DFT results

formula & symmetry & case & functional & remark & result & expt. \\
\hline
SnGe & F-43m & (110) surface, 6.6 Å film, hydrogen-capped & RPBE & - & E_vac − E_VBM 4.58 eV & - \\
Ta2YLaO8 & #3 & oxygen-site chlorine (site 1 of 4), 6.25% Cl & DFT (PBE) & - & total spin magnetic moment of the cell 1 μB; largest local magnetic moment (spin contribution) 0.553 μB & - \\
ZrTa2C3 & P-3m1 & Hf substituting for Zr, 1 in 4 & DFT (PBEsol) & - & substitution energy -0.19 eV & - \\
vacancy-ordered double perovskite PtCs2Br6 (110) surface & - & 3.8 Å film & DFT (PBEsol) & - & EA 4.42 eV & - \\
Ru2GeSi & #4 & - & HSE06 hybrid DFT & doubtful: the step to a band edge, which was taken from another method's bands, may not hold here & computed direct gap Eg,dir 0.794 eV & RuSi0.5Ge0.5 (alloy, P213): band gap 0.2 eV (electrical transport) \\
Al2ZnO4 spinel & - & aluminum-site indium, 1 in 8 & DFT (PBEsol) & - & substitution energy 4.63 eV & - \\
NbTa2Si6 (001) surface & #21 & 19.8 Å film & DFT (PBE) & - & surface energy per unit area 2.39 J m-2 & - \\
CrNbHfN3 & #156 & neutral nitrogen vacancy (next to 3 Cr), 24-atom cell, from the pure elements & DFT (PBE) & doubtful: the cells may differ in a second way, such as a distortion that only some of them made, so their differences needn't come from the stated change & E_f 0.66 eV & - \\